First-principles data

Calculations on tetragonal MgGaAlSe4 in I-4 with r2SCAN meta-GGA yield a static dielectric constant of 8.0. With DFT (PBEsol), we obtain for In3Al4P3As4 in R3m (+1.6% uniaxial strain along [0001]) an atomic volume of 24.1 Å^3/atom. With PET-OMat-S (machine-learned potential), we obtain for monoclinic FePtGe2 in P21 (+2.4% equibiaxial strain in (001)) an atomic volume of 15.0 Å^3/atom. With EAM (force field), we obtain for tetragonal Co3Pt2Ni3 in P-4m2 (+1% equibiaxial strain in (001)) a strain-induced change in total energy of 1.072 meV per atom and an average in-plane stress (σxx + σyy)/2 (tensile > 0) of 1.441 GPa. With revPBE, we obtain for CoNiCu in I4mm (+2% biaxial strain in the (100) plane) a net spin moment of 0.74 μB per atom. With r2SCAN meta-GGA, we obtain for a free-standing 2D crystal of TaMoSe4 a N(E) within ~0.2 eV of EF of 0.476 states/eV per atom. With HSE06 hybrid DFT, we obtain for trigonal GaAlAsSb in P3m1 (+1% equibiaxial strain in (0001)) a computed bandgap energy of 0.99 eV. With r2SCAN meta-GGA, we obtain for trigonal VS2 in P-3m1 a N(E) within ~0.2 eV of EF of 0.676 states/eV per atom and a mean Fermi speed of 3.417 10⁵ m/s. With LAK, we obtain for In2GaAl3N6 in Cm (+4.5% shear strain between [100] and [010]) (remark: doubtful) a directionally averaged hole effective mass (harmonic mean) of 1.211 m_e. In the lab, unstrained Bi2Te3 (R-3m) shows a volume of 33.87 Å³/atom (diffraction). With GFN1-xTB (tight binding), we obtain for rhombohedral Bi2Te3 in R-3m (-1% equibiaxial strain in (0001)) an atomic volume of 30.1 Å^3/atom. Calculations on a free-standing 2D crystal of GeSe (+4.8% uniaxial strain along the shortest lattice vector, other dimensions fixed) with HSEsol yield a computed minimum direct band gap of 1.435 eV. With HSE06@PBE, we obtain for monoclinic GeSi2N4 in Cc (-2.25% (001) biaxial strain, out-of-plane dimension fixed) a computed bandgap energy of 5.25 eV. Calculations on hexagonal NbC in P63/mmc with PET-OMAD-S (machine-learned potential) (remark: without LO-TO splitting) yield a highest phonon wavenumber at q = 0 (without LO–TO splitting) of 624 cm⁻¹. Calculations on cubic CsKTe in F-43m with r2SCAN+D4 yield a lowest q = 0 optical phonon frequency ν_opt (minus sign if imaginary) of 77.45 cm⁻¹. As measured, unstrained CrMnO4 (Cmcm) has a volume of 12.84 Å³/atom (298 K, diffraction). With MACE-MPA-0 (machine-learned potential), we obtain for monoclinic CrMnO4 in P21/m (+0.8% strain applied along the [001] axis) an atomic volume of 10.6 Å^3/atom. With DFT (PBE), we obtain for monoclinic Au3Ag2In2Sn3 in C2/m a formation energy from the elements of 0.02 eV per atom.